Calculated properties

1. ordered Ti0.5Hf0.5N [R-3m], at 6 GPa: r2SCAN volumetric change -2.051 %
2. antiperovskite InTi3N, (001)-plane biaxial strain: +2%: LDA theoretical bandgap 0.0 eV
3. Ru2CuAl6 intermetallic [C2/m], at 2.5 GPa: SCAN average DOS within approximately ±0.2 eV of the Fermi level 0.185 states/eV per atom
4. SnSSe [Ima2]: r2SCAN+D3(BJ) V/N 31 Å^3/atom
5. AlHf2NbO8 [I-4m2], -1.6% biaxial strain in the (001) plane: r2SCAN V/N 12 Å^3/atom
6. MgAs4Se8 [C2/m]: LDA (remark: doubtful: the cells may differ in a second way, such as a distortion that only some of them made, so their differences needn't come from the stated change) average DOS within approximately ±0.4 eV of the Fermi level 0.353 states/eV per atom
7. zinc antimonide Zn3Sb2 [C2/m]: r2SCAN-L theoretical bandgap 0.0 eV
8. FeNi2Ga intermetallic [P4/mmm], at 7.5 GPa: HSEsol theoretical bandgap 0.0 eV
9. InSeO3H [P-1]: DD-r2SCANH theoretical bandgap 4.4 eV
10. Fe3Sn intermetallic [Pm-3n]: PET-OMat-S (machine-learned potential) (remark: without LO-TO splitting) ω_max(Γ) 266 cm^-1
11. cubic Laves phase Al2Ho, uniaxially strained by +2.4% along [001]: PBEsol (remark: not the ground state) average DOS within approximately ±0.2 eV of the Fermi level 1.725 states/eV per atom, near-EF spin polarization -61.55 %, maximum site-projected spin moment 3.575 μB, E_strain -120.2 meV per atom, tension-positive uniaxial stress 2.304 GPa [experimental value: unstrained Al2Ho (Fd-3m): ordered moment 8.6 μB (for Ho, polarized neutron diffraction)]
12. Cs2FeBrF6 [I4/mmm], +1.2% uniaxial strain along [110]: HSE06 V/N 21 Å^3/atom